Calculated properties

DFT (PBEsol) predicts that Y_Np in NpH3 (space group P-3m1, no. 164) (substitution level 1/12) has a substitution energy of -2.1 eV.
DFT-LDA predicts that a freestanding sheet of Hf2Zr2SnS10 (space group C2/m, no. 12) (thickness of 2 layers) has a mean electron effective mass of 0.41 electron masses.
HSE06 hybrid DFT gives a (10-10) thin film of SrPtZn (with a thickness of about 12 Å, orientation given in the ordered crystal's own axes) a work function of 2.3 eV.
r2SCAN+D3(BJ) predicts that a vanadium atom occupying a Nb lattice site in Rb2NbCl6 (space group Fm-3m, no. 225) (substitution level 1/4) (remark: doubtful: the run may have ended in a false, metastable or unconverged electronic or spin state) has a density of states within about 0.4 eV of the Fermi level of 0.396 states/eV per atom, a spin polarisation near the Fermi level of 95.12 % and a largest spin moment on one atom of 1.888 μB.
HSE06 hybrid DFT gives HfNb2P (space group Cmcm, no. 63) a density of states within about 0.4 eV of the Fermi level of 0.334 states/eV per atom.
r2SCAN+D3(BJ)-ATM predicts that the (10-10) surface of ZrCuAl (space group P-62m, no. 189) (11.3-Å-thick slab) has a work function of 3.5 eV.
HSE06 hybrid DFT gives W2Rh9Ga (space group P4/mmm, no. 123) a density of states within about 0.4 eV of the Fermi level of 0.410 states/eV per atom.
HSE06 hybrid DFT predicts that Ni_Pt^{×} in Fe3PtPdNi3 (space group P4mm, no. 99) (32-atom supercell, referenced to the pure elements) (remark: doubtful: it includes the strain energy of another functional's geometry) has a formation energy of 0.8 eV.
HSE06 hybrid DFT gives Ba2Ga4PSe7 (space group C222, no. 21) (small pair separation) a shortest distance between the two P atoms of 3.808 Å.
DFT (PBEsol) predicts that N_i^{×} in Mg2FeO4 (space group I4_1/amd, no. 141) (28-atom supercell, referenced to the pure elements) has a formation energy of 2.1 eV.
HSE06 hybrid DFT predicts that Ni_Hg in cinnabar-type HgSe (substitution level 1/12) (remark: doubtful: it includes the strain energy of another functional's geometry) has a substitution energy of 0.8 eV.
r2SCAN meta-GGA gives CaTl2O4 (space group Cmcm, no. 63) a lattice constant a of 3.335 Å, a lattice constant b of 11.07 Å and a lattice constant c of 10.51 Å. As measured, CaTl2O4 (Cmcm) has a = 3.325, b = 11.022, c = 10.479 Å (diffraction, on the paper's own axes).
DFT (PBEsol) gives In2SiO5 (space group P-1, no. 2) a formation energy of -2.1 eV per atom.
HSEsol gives Pt2Ag (space group P3, no. 143) a density of states within about 0.4 eV of the Fermi level of 0.539 states/eV per atom.
r2SCAN+SOC gives V_Au^{×} (next to 3 Au) in Sr2Au3Ga (space group Pmm2, no. 25) (24-atom simulation cell) a density of states within about 0.4 eV of the Fermi level of 0.492 states/eV per atom.
DFT (PBEsol) gives Sn substituting for Al in Mg3ZnAl3 (space group P63/m) (1 in 12) (remark: doubtful) a substitution energy of 0.1 eV.
HISS gives the (010) surface of Bi2Te2Se (space group P2_1/m, no. 11) (8.7-Å-thick slab) a calculated band gap of 1.3 eV. In experiments on bulk Bi2Te2Se (R-3m), the band gap is 0.29 eV (maximum of Bi2Te3-Bi2Se3 solid solutions, near this composition).
HSEsol+SOC predicts that the (010) surface of beta-NaFeO2-type CdGeN2 (6.9-Å-thick slab) has an ionization potential of 6.4 eV.
HSE06 hybrid DFT predicts that Te_i^{×} in Sc4P3Te (space group P6_3/mmc, no. 194) (48-atom supercell, referenced to the pure elements) (remark: doubtful: it includes the strain energy of another functional's geometry) has a formation energy of 5.1 eV.
evGW@r2SCAN predicts that HfTi11N16 (space group Pm, no. 6) has a calculated band gap of 1.0 eV.
r2SCAN+D3(BJ)-ATM predicts that the (010) surface of SrRh2B2 (space group Fddd, no. 70) (7.0-Å-thick slab) has a surface energy of 1.8 J/m².
DFT (PBEsol) gives the (001) surface of LiVSi2O6 (space group C2/c) (7.4 Å film) a net magnetic moment of 0.2 μB per atom.
HSE06 hybrid DFT predicts that CsPb2Cl5 (space group Immm, no. 71) has a volume of 32 Å³ per atom. Measurements on CsPb2Cl5 (I4/mcm) find a volume of 30.19 Å³/atom (223 K, diffraction).
r2SCAN meta-GGA predicts that the (0001) surface of K2Na2HgAs2 (space group R-3m, no. 166) (9.4-Å-thick slab) has a calculated smallest direct gap of 1.048 eV.